DFT results

Task: estimate the r2SCAN+rVV10 result for C6H11NO2 (P-1, No. 2).
Answer: atomic volume 7.5 Å^3/atom
In experiments on C6H11NO2 (P-1), the volume is 8.07 Å³/atom (293 K, diffraction).

Q: What does r2SCAN meta-GGA give for Ta2Ru3Ga (P4/mmm)?
A: The atomic volume is 15.0 Å^3/atom.

Task: estimate the r2SCAN meta-GGA result for InNScZr2 (P4/mmm, No. 123).
Answer: atomic volume 18.1 Å^3/atom

Task: estimate the r2SCAN meta-GGA result for NiIr4Ga3 (I4/mmm).
Answer: atomic volume 13.5 Å^3/atom

Q: What does r2SCAN+rVV10 give for AgCl12Pb5 (C2/m, No. 12)?
A: The atomic volume is 29.4 Å^3/atom.

Task: estimate the r2SCAN meta-GGA result for HfMg2Pd4Sc (R-3m, No. 166).
Answer: atomic volume 16.9 Å^3/atom

Task: estimate the r2SCAN meta-GGA result for Ca2Cu7Zn3 (P2/m, No. 10).
Answer: atomic volume 15.4 Å^3/atom

Task: estimate the r2SCAN meta-GGA result for AgPdPtSn (F-43m, No. 216).
Answer: atomic volume 16.8 Å^3/atom